Simulation summary

According to PBEsol, Li3 Zn2 (R-3m) has a computed band gap of 0.00 eV. According to WC, Cu2Al3 (P-3m1) has a computed band gap of 0.00 eV. According to r2SCAN, Li2PtCl6 (Fm-3m) has a computed band gap of 1.88 eV. Experimentally, unstrained Cd0.5Zn0.5Se (alloy, F-43m) has a band gap of 2.1 eV (experimental value quoted from Adachi's 2009 compilation). According to PBE, ordered Cd₀.₅Zn₀.₅Se (R3m) (in the CdZnS₂ lattice) has a computed band gap of 1.04 eV. As measured, SrS (Fm-3m) has a band gap of 4.3 eV (face-centred cubic). At the HSE06@PBE level, B1 strontium sulphide shows a computed band gap of 3.48 eV. Experiment gives unstrained InP (cubic (-43m), F-43m) a band gap of 1.35 eV. According to GW (G₀W₀@LDA), ZB indium(III) phosphide (under uniaxial strain of -1.5% in the [001] direction) has a computed band gap of 1.22 eV. At the WC level, epsilon-zirconium dihydride (under uniaxial strain of -3.6% in the [100] direction) shows a computed band gap of 0.00 eV. At the PBE+SOC level, Ge1 Sb1 Zr1 (P4/nmm) shows a computed band gap of 0.00 eV. At the r2SCAN level, CsCl-type InRh shows a computed band gap of 0.00 eV. According to HSE06@PBE, ordered Ge₀.₂₅Si₀.₇₅ (P3m1) has a computed band gap of 0.93 eV. According to PBEsol, MgAl2O4 spinel (Fd-3m) has a computed band gap of 5.22 eV. According to HSE06@PBE, Be1 Se1 Te1 Zn1 (R3m) (under biaxial strain of -2% in the (0001) plane) has a computed band gap of 2.40 eV. According to PBEsol, S2 Sc1 Ta1 (P-6m2) has a computed band gap of 0.00 eV. According to HSE06, half-Heusler YNiBi (F-43m) has a computed band gap of 0.32 eV. In experiments on unstrained Cu (Fm-3m), the band gap is 0 eV (a metal, no gap). At the RPBE level, Cu (Fm-3m) (+2.25% biaxial strain in the (001) plane, other dimensions held) shows a computed band gap of 0.00 eV. At the PBE0@PBE level, ordered Mg₀.₅Zn₀.₅Se (P6₃mc) shows a computed band gap of 3.39 eV. As measured, unstrained AlP (zinc blende, F-43m) has a band gap of 2.43 eV (298 K). At the GW (G₀W₀@PBE) level, aluminium phosphide (AlP) (F-43m) (in the AlAs lattice) shows a computed band gap of 2.45 eV. At the HSE06@PBE level, ordered Ga₀.₅Al₀.₅N (P4/mmm) (uniaxial ε_[001] = -3%, ε⊥ = 0) shows a computed band gap of 2.65 eV. Measurements on unstrained ZnS (sphalerite, F-43m) find a band gap of 3.6 eV (at Γ). At the HSE06@PBE level, cubic zinc(II) sulfide (under biaxial strain of +2% in the (001) plane) shows a computed band gap of 3.21 eV. According to GW (G₀W₀@PBE), Al1 B2 N2 P1 (I-4m2) has a computed band gap of 1.97 eV. At the PBEsol level, Ag1 Al1 Co2 (P4/mmm) shows a computed band gap of 0.00 eV. In the lab, ZnO (F-43m) shows a band gap of 3.27 eV (zinc blende). At the GW (G₀W₀@PBEsol) level, zinc(II) oxide (ZnO) (F-43m) shows a computed band gap of 1.91 eV. Experiment gives unstrained CuScO2 (3-layer polytype, R-3m) an optical gap of 3.88 eV (powder, UV-vis absorption spectra). At the HSE06 level, copper scandium oxide (CuScO₂) (R-3m) (in the NaScO₂ lattice) shows a computed band gap of 2.51 eV. According to LDA, 2H delafossite copper indium oxide has a computed band gap of 0.55 eV.